chalcopyrite CuAlS2 (space group I-42d) by DFT (PBE) → density 3.397 g/cm³, mean distance to the nearest neighbour 2.296 Å, lattice constant a 5.348 Å, lattice constant c 10.57 Å, mean distance from the Al site to its 4 nearest neighbours 2.284 Å [experiment: density 3.47 g/cm³ (chalcopyrite), a = 5.31, c = 10.42 Å (chalcopyrite)]
AgAsO3 (space group C2/c) by DFT (PBE) → density 4.834 g/cm³, mean distance to the nearest neighbour 1.809 Å, lattice constant a 11.46 Å, lattice constant b 11.08 Å, lattice constant c 5.203 Å, β of the conventional cell 106.4 °
epsilon-Bi2O3 (space group Pccn) by PBE+D3(BJ) → density 8.870 g/cm³, mean distance to the nearest neighbour 2.142 Å, lattice constant a 4.848 Å, lattice constant c 5.641 Å, mean distance from the Bi site to its 3 nearest neighbours 2.188 Å [experiment: a = 4.955, b = 12.73, c = 5.585 Å (293 K, diffraction, on the paper's own axes); Bi2O3 (phase not stated): density 9.044 g/cm³ (from fused basic nitrate)]
In8P3As5 (space group Pm), Pm order with 46% unlike pairs by r2SCAN meta-GGA → density 5.246 g/cm³, mean distance to the nearest neighbour 2.590 Å, lattice constant a 10.45 Å, lattice constant b 4.265 Å, lattice constant c 10.45 Å, β of the conventional cell 109.5 °
ordered AlAs₀.₅Sb₀.₅ (space group P4̄m2) by DFT (PBEsol) → density 4.014 g/cm³, mean distance to the nearest neighbour 2.533 Å, lattice constant a 4.185 Å, lattice constant c 5.919 Å, mean distance from the Al site to its 4 nearest neighbours 2.565 Å
rock-salt GeC (space group Fm-3m), +1.5% biaxial strain in the (001) plane by r2SCAN meta-GGA → density 6.725 g/cm³, mean distance to the nearest neighbour 2.146 Å, shortest distance from C to its first shell of neighbours 2.146 Å, longest distance from C to its first shell of neighbours 2.207 Å, strain normal to the (001) plane -1.299 %
SrAu₄CTe (space group R3m) by DFT (PBE) → density 11.00 g/cm³, mean distance to the nearest neighbour 2.553 Å, lattice constant a 3.968 Å, lattice constant c 33.71 Å, mean distance from the Au site to its first shell of neighbours 3.240 Å
Ba₄Mg₂P₃Cl₃ (space group C2/m) by DFT (PBEsol) → density 3.540 g/cm³, mean distance to the nearest neighbour 2.763 Å, lattice constant a 18.42 Å, lattice constant b 4.394 Å, lattice constant c 9.546 Å, β of the conventional cell 104.5 °
IrPdGe₂ (space group P2₁) by DFT (PBEsol) → density 12.44 g/cm³, mean distance to the nearest neighbour 2.579 Å, lattice constant a 4.891 Å, lattice constant b 4.922 Å, lattice constant c 4.924 Å, β of the conventional cell 91.69 °
BiInO₂S (space group I4mm) by DFT-LDA → density 8.052 g/cm³, mean distance to the nearest neighbour 2.359 Å, lattice constant a 3.696 Å, lattice constant c 11.71 Å, mean distance from the S site to its 21 nearest neighbours 3.404 Å
ordered ZnSe₀.₄Te₀.₆ (space group R3m) by DFT (PBEsol) → density 5.605 g/cm³, mean distance to the nearest neighbour 2.515 Å, lattice constant a 4.176 Å, lattice constant c 51.07 Å, mean distance from the Zn site to its 4 nearest neighbours 2.557 Å
RbBiZr2O6 (space group P4/mmm) by DFT (PBE) → density 6.540 g/cm³, mean distance to the nearest neighbour 2.245 Å, lattice constant a 4.178 Å, lattice constant c 8.332 Å, mean distance from the Rb site to its 12 nearest neighbours 3.091 Å
ScGaAl2N4 (space group Pm) by DFT (PBE) → density 3.925 g/cm³, mean distance to the nearest neighbour 1.933 Å, lattice constant a 5.199 Å, lattice constant b 3.245 Å, lattice constant c 5.635 Å, β of the conventional cell 90.16 °
BaTiPCl (space group R3m) by DFT (PBEsol) → density 4.562 g/cm³, mean distance to the nearest neighbour 2.677 Å, lattice constant a 3.848 Å, lattice constant c 21.43 Å, mean distance from the Ti site to its 6 nearest neighbours 2.623 Å
Pd₂LiBi (space group Fm3̄m) by DFT (PBEsol) → density 10.62 g/cm³, mean distance to the nearest neighbour 2.793 Å, lattice constant a 6.449 Å, mean distance from the Li site to its 8 nearest neighbours 2.793 Å
InAs (space group Pmmn) by DFT (PBE) → density 6.708 g/cm³, mean distance to the nearest neighbour 2.863 Å, lattice constant a 4.933 Å, lattice constant b 5.726 Å, lattice constant c 3.325 Å, shortest distance from In to another atom 2.863 Å [experiment: InAs (sphalerite, F-43m): density 5.66 g/cm³]
Sc₂O₃ (space group P4̄2₁c) by DFT (PBEsol) → density 3.231 g/cm³, mean distance to the nearest neighbour 1.996 Å, lattice constant a 7.173 Å, lattice constant c 5.509 Å, mean distance from the Sc site to its 5 nearest neighbours 2.060 Å [experiment: Sc2O3 (Ia-3): density 3.864 g/cm³ (powder, given as specific gravity)]
VMoN₂ (space group P3̄m1) by DFT (PBEsol) → density 7.975 g/cm³, mean distance to the nearest neighbour 2.079 Å, lattice constant a 2.779 Å, lattice constant c 5.444 Å, mean distance from the V site to its 6 nearest neighbours 2.053 Å
BaSrTiSnO6 (space group P42/mmc) by DFT (PBE) (remark: doubtful: the cells may differ in a second way, such as a distortion that only some of them made, so their differences needn't come from the stated change) → density 6.011 g/cm³, mean distance to the nearest neighbour 2.170 Å, lattice constant a 5.756 Å, lattice constant c 8.128 Å
La₃RuAl₂O₉ (space group Cmmm) by DFT (PBEsol) → density 7.096 g/cm³, mean distance to the nearest neighbour 2.035 Å, lattice constant a 5.406 Å, lattice constant b 16.36 Å, lattice constant c 3.787 Å, mean distance from the Ru site to its 6 nearest neighbours 1.971 Å
In₆AlSb₂As₅ (space group Cm) by r2SCAN meta-GGA → density 5.398 g/cm³, mean distance to the nearest neighbour 2.626 Å, lattice constant a 19.01 Å, lattice constant b 4.366 Å, lattice constant c 10.66 Å, β of the conventional cell 111.9 °
SrZrO₃ (space group Imma) by DFT (PBE) → density 5.317 g/cm³, mean distance to the nearest neighbour 2.191 Å, lattice constant a 5.865 Å, lattice constant b 8.232 Å, lattice constant c 5.870 Å, mean distance from the Zr site to its 6 nearest neighbours 2.110 Å [experiment: SrZrO3 (Pnma): density 5.45 g/cm³]
Ge-II by DFT (PBE) → density 6.256 g/cm³, mean distance to the nearest neighbour 2.699 Å, lattice constant a 5.207 Å, lattice constant c 2.844 Å, shortest distance from Ge to another atom 2.699 Å [experiment: Ge (diamond type, Fd-3m): density 5.35 g/cm³]
GaY₂BN₄ (space group P3m1) by DFT (PBEsol) → density 4.908 g/cm³, mean distance to the nearest neighbour 1.909 Å, lattice constant a 3.398 Å, lattice constant c 10.64 Å, mean distance from the Y site to its 4 nearest neighbours 2.188 Å